Formula; Space group; Theory; Remark; Largest atomic magnetic moment [μ_B]; Magnetisation μ0M [T]; Lowest energy among non-FM spin configurations, referenced to FM [meV per magnetic atom]; experiment
NiAl2GeO6; R3; r2SCAN meta-GGA; the magnetic order is undecided; 1.64; 0.00; 0.0; -
Ba2Fe2O5; P21, No. 4; r2SCAN meta-GGA; -; 3.43; 0.00; -336.4; BaFeO2.5 (monoclinic vacancy-ordered perovskite, P21/c): ordered moment = 4.2 μB (for Fe, 300 K, neutron powder diffraction)